First-principles data

LuNbO$_4$ (No. 115) by PBE -> hole eff. mass (directional harmonic avg.) 1.540 m0
Hf$_2$ZrTiO$_8$ (No. 21) by r2SCAN (remark: doubtful) -> hole eff. mass (directional harmonic avg.) 2.923 m0
Ge3SSeTe (P3m1) by LDA -> elastic tensor component C$_{33}$ 61.03 GPa, elastic tensor component C$_{44}$ 41.23 GPa, Poisson's ratio (Hill) 0.240, longitudinal wave speed c$_L$ in a polycrystal 4.075 km/s, speed of sound (shear waves, polycrystal) 2.384 km/s, Θ$_D$ (elastic) 280.8 K
spinel CoCr2O4 (Fd-3m) by rigid-ion Morse (force field) -> V/N 10.5 Å³ per atom; vs measured: volume = 10.34 Å³/atom (diffraction)